When BaSr3O4 (Pm-3m) is calculated with SevenNet-0 (machine-learned potential), the V/N is 18.9 Å³/atom. We ran PET-MAD-S 1.6 (machine-learned potential) on V2MoN3 (No. 155) and found that its V/N is 9.1 Å³/atom. When L12 Pt3In is calculated with vdW-DF3-opt1, the V/N is 16.1 Å³/atom. In experiments on it, the volume is 15.86 Å³/atom (diffraction). When SnGe3SeTe3 (No. 6) (-1.5% equibiaxial strain in (001)) is calculated with LDA, the V/N is 25.2 Å³/atom. We ran PET-OMat-S (machine-learned potential) on Mg2SiO4 (No. 164) (+1.5% equibiaxial strain in (0001)) and found that its V/N is 11.1 Å³/atom. In experiments on unstrained Mg2SiO4 (Pnma), the volume is 10.34 Å³/atom (diffraction). When Cs2PbCl5Br (No. 107) is calculated with r²SCAN, the V/N is 33.6 Å³/atom. We ran MACE-MPA-0 (machine-learned potential) on Si5CGe4 (No. 119) (at 12 GPa) and found that its V/N is 17.2 Å³/atom. When Pb2Ge2STe3 (No. 160) (+1.2% equibiaxial strain in (0001)) is calculated with PBEsol, the V/N is 28.1 Å³/atom. We ran r²SCAN+D3(BJ) on KAuSe2 (No. 127) and found that its V/N is 26.9 Å³/atom. Experimentally, KAuSe2 (P4/mbm) has a volume of 27.16 Å³/atom (diffraction). We ran OFR2 on BaPt2As (No. 122) (-2% uniaxial strain parallel to [110]) and found that its V/N is 27.0 Å³/atom. We ran PET-MAD-S 1.6 (machine-learned potential) on Ag4SnSb (No. 123) (+1.5% equibiaxial strain in (110)) and found that its V/N is 20.5 Å³/atom. We ran B1WC on BeZnS2 (No. 26) and found that its V/N is 16.5 Å³/atom. When MgIn2 (P-62m) is calculated with r²SCAN, the V/N is 24.4 Å³/atom. When PdInSn (No. 131) is calculated with HSE06, the V/N is 22.2 Å³/atom. When Y2AgCu (No. 123) is calculated with PBEsol, the V/N is 21.6 Å³/atom. When TiRh2In (No. 225) is calculated with MACE-MPA-0 (machine-learned potential), the V/N is 16.0 Å³/atom. We ran r²SCAN+SOC on Cu2HgSnSe3Te (No. 8) and found that its V/N is 26.0 Å³/atom. We ran vdW-DF-cx on LaMn2Si2 (No. 139) and found that its V/N is 16.7 Å³/atom. When it is measured, the volume is 18.03 Å³/atom (diffraction). We ran vdW-DF-cx on Mg4ZnS3Se2 (No. 160) (+0.5% equibiaxial strain in (0001)) and found that its V/N is 24.2 Å³/atom. When TaPO5 (P4/nmm) is calculated with MACE-MPA-0 (machine-learned potential), the V/N is 12.2 Å³/atom. When TaPO5 (P21/c) is measured, the volume is 14.08 Å³/atom (diffraction). When Ag5F4Br (No. 87) is calculated with PBEsol, the V/N is 15.7 Å³/atom. We ran HSE06 on TiZr5C3 (No. 146) and found that its V/N is 16.6 Å³/atom. We ran LAK on HfTe (No. 187) (at 8 GPa) and found that its V/N is 22.5 Å³/atom. When ordered Ge0.4Si0.6 (No. 160) is calculated with LDA, the V/N is 20.4 Å³/atom. We ran SG4 on Nb5Mo3C4 (No. 8) and found that its V/N is 13.2 Å³/atom. When ScYIr4 (No. 216) is calculated with N12-SX, the V/N is 17.4 Å³/atom. We ran r²SCAN+SOC on Ba2Au2Sn (Immm) and found that its V/N is 30.3 Å³/atom. When NaAu2PSe4 (I222) (at 1.5 GPa) is calculated with r²SCAN, the V/N is 24.6 Å³/atom. We ran HSE12s+SOC on LaCd3Al2 (No. 191) and found that its V/N is 23.1 Å³/atom. When ordered Sn0.875Ge0.125 (No. 8) is calculated with r²SCAN+SOC, the V/N is 33.6 Å³/atom. We ran HSE06 on MnCrB2 (No. 38) and found that its V/N is 8.7 Å³/atom. When Ta3Pb (No. 65) is calculated with SevenNet-0 (machine-learned potential) (remark: doubtful), the V/N is 19.3 Å³/atom.